Cs2AgNbS4 (I-4)
functional: r2SCAN+rVV10
ρ: 3.93 g/cm^3
E_hull (compound itself excluded from the hull): 75 meV/atom
energy of cohesion: 4.13 eV per atom

NaTcO(PO4) (Pnma, orthorhombic)
functional: DFT (r2SCAN)
ΔH_f: -2.1 eV per atom

RhVO4 (Cmcm)
functional: hybrid DFT (HSE06)
theoretical energy band gap: 2.1 eV

TiVO3 (R3c, rhombohedral)
functional: DFT (r2SCAN)
magnetic moment per atom: 0.0 μ_B/atom

Li3Sc2CuGa2 (I-42d, tetragonal)
functional: DFT (r2SCAN)
volume: 15 Å³/atom

Ca3(CO2)(SO4)3 (C222, orthorhombic)
functional: DFT (r2SCAN)
volume: 13 Å³/atom

Zr13Co8Au6Sn13 (R3, rhombohedral)
functional: DFT (r2SCAN)
ΔH_f: -0.6 eV per atom

Cs2NiO3 (Cmcm, orthorhombic), non-spin-polarized
functional: DFT (r2SCAN)
ΔH_f: -1.3 eV per atom

PbCO3 (P213, cubic)
functional: DFT (r2SCAN)
ε_∞ (r2SCAN): 2.93

Cu3Ti2F14 (P-1, triclinic)
functional: r2SCAN+U
ρ: 2.99 g/cm^3

Lu2CdTiO6 (R3, rhombohedral)
functional: DFT (r2SCAN)
ΔH_f: -3.2 eV per atom

Lu8B18O27Cl24 (P3, trigonal)
functional: r2SCAN+rVV10
magnetic moment per atom: 0.0 μ_B/atom

Ba2NiIrO6 (Fm-3m, cubic)
functional: DFT (r2SCAN)
remark: the magnetic order is undecided
magnetic moment per atom: 0.0 μ_B/atom

YScAl3 (Pmmn)
functional: DFT (r2SCAN)
ρ: 3.29 g/cm^3
E_hull (compound itself excluded from the hull): 258 meV/atom
energy of cohesion: 4.06 eV per atom
density of states at the Fermi level: 0.63 per eV per atom

NaSnF3 (P63mc, hexagonal)
functional: HSE06+D3
theoretical smallest direct gap: 5.53 eV
ρ: 3.79 g/cm^3
E_hull (compound itself excluded from the hull): 42 meV/atom

NaRhSnBr6 (R3, rhombohedral)
functional: vdW-DF-cx
ρ: 4.79 g/cm^3

KAlSe2 (I-42d, tetragonal)
functional: DFT (PBE)
magnetic moment per atom: 0.0 μ_B/atom

ZrIrSb (F-43m, cubic)
functional: DFT (r2SCAN)
ρ: 10.61 g/cm^3
E_hull (compound itself excluded from the hull): -350 meV/atom
energy of cohesion: 6.23 eV per atom

BeClF (P21/c, monoclinic)
functional: r2SCANh
volume: 19 Å³/atom

LaC6 (P6/mmm, hexagonal)
functional: DFT (r2SCAN)
ΔH_f: -0.1 eV per atom

alpha-MoO3 (Pnma), compare: structure
functional: DFT (LDA)
volume V calculated within the local density approximation (LDA): 11.98 Å³/atom
formation energy in the local density approximation: -2.182 eV per atom
measured: volume 12.69 Å³/atom (diffraction), formation enthalpy -180.3 kcal/mol, or -1.955 eV/atom (orthorhombic MoO3 type, 298 K)

UPtAs (F-43m, cubic)
functional: DFT (r2SCAN)
ρ: 12.25 g/cm^3
energy of cohesion: 5.54 eV per atom
density of states at the Fermi level: 0.099 per eV per atom

CsEr2Cl7 (C2, monoclinic)
functional: hybrid DFT (HSE06)
remark: 4f levels left out
theoretical smallest direct gap: 5.88 eV

ScRh2Al3 (P4/mmm, tetragonal)
functional: DFT (r2SCAN)
remark: the magnetic order is undecided
magnetic moment per atom: 0.1 μ_B/atom